Computed values

Formula, Space group, System, Method, Remark, Result, expt.
triclinic Ba8Sr7CaBi8In8O48(10-1) surface, "P1, No. 1", -, DFT-r2SCAN, may be polar, E_surf 1.10 J m-2, -
cubic Nb6InBi, "Pm-3, No. 200", -, r2SCAN+rVV10, -, modulus of rigidity (G) 32 GPa; Young's modulus (Y) 90 GPa, -
monoclinic Co3Sn5Ge, "C2/m, No. 12", -, DFT-r2SCAN, -, average energy of a set of vacancies 1.45 eV, -
KCo2Si2, I4/mmm, -, DFT-r2SCAN, -, magnetic moment per atom 0.00 μB per atom, -
hexagonal Ta2Mn3Si, "P6_3/mmc, No. 194", -, DFT-r2SCAN, -, "energy gain of noncollinear order over the lowest collinear state 0.0 meV per magnetic atom; energy gain of noncollinear order at fixed geometry 0.0 meV per magnetic atom; energy lowering from the most stable planar or collinear to a non-coplanar spin structure 0.0 meV per magnetic atom; energy lowering from the trial's own spin structure to the most stable one found, whether collinear or non-collinear 0.0 meV per magnetic atom; net magnetic moment per magnetic atom with unconstrained spin directions 0.00 Bohr magnetons; magnetization allowing for noncollinear spins 0.00 T", -
YWN2, Pnma, -, DFT-r2SCAN, -, elongation ratio of the Wulff shape 1.07; flatness of the equilibrium crystal shape 1.094; percentage area of the main crystallographic form in the equilibrium habit 19 %; ⟨γ⟩_Wulff 1.89 J m-2; formation energy E_f of 5 nm NPs -1.080 eV atom⁻¹; sphericity of the Wulff shape 0.95, -
wurtzite InP, P63mc, start: r²SCAN, G₀W₀@r2SCAN, -, "smallest direct energy gap from single-shot GW with r²SCAN orbitals and eigenvalues 1.71 eV; energy difference between the lowest direct and fundamental quasiparticle gaps (G₀W₀, r²SCAN starting point) 0.00 eV", "InP (P63mc): band gap = 1.42 eV (nanostructure, 300 K, photoluminescence)"
rhombohedral Ba4HfO6, "R-3c, No. 167", Sb dopant on a Hf site (Sb_Hf), "the study of a defect (r2SCAN, against HSE06's band edges)", -, mid-gap defect formation energy in the most favourable chemical-potential limit -0.79 eV, -
triclinic Li3AuNb8O22(001) surface, "P1, No. 1", -, DFT-r2SCAN, -, E_surf 0.85 J m-2, -
tetragonal Ti5In3, "P4/mmm, No. 123", -, DFT-r2SCAN, -, ρ 6.40 g/cm^3; energy above the convex hull of competing phases 14 meV atom⁻¹; atomization energy per atom 4.05 eV atom⁻¹; N(E_F) 0.53 per eV per atom, -
tetragonal Ag2BeSnS4(211) surface, "I-42m, No. 121", -, r2SCAN+rVV10, -, E_surf 0.65 J m-2, -
triclinic Sr8Cr7WO32, "P1, No. 1", -, DFT-r2SCAN, -, B_0 61 GPa, -